Simulation summary

[PET-OMat-S (machine-learned potential)] Co8GeSi7 in Pm (remark: without LO-TO splitting): highest phonon wavenumber at q = 0 (without LO–TO splitting) = 412 cm-1
[GFN1-xTB (tight binding)] tungsten sulfoselenide in P-6m2, no. 187, -0.75% uniaxial strain along [11-20]: calculated Eg^dir = 1.842 eV; vs measured: WSeS (alloy, P63/mmc): optical gap = 1.77 eV (1 layer, micro-photoluminescence peak)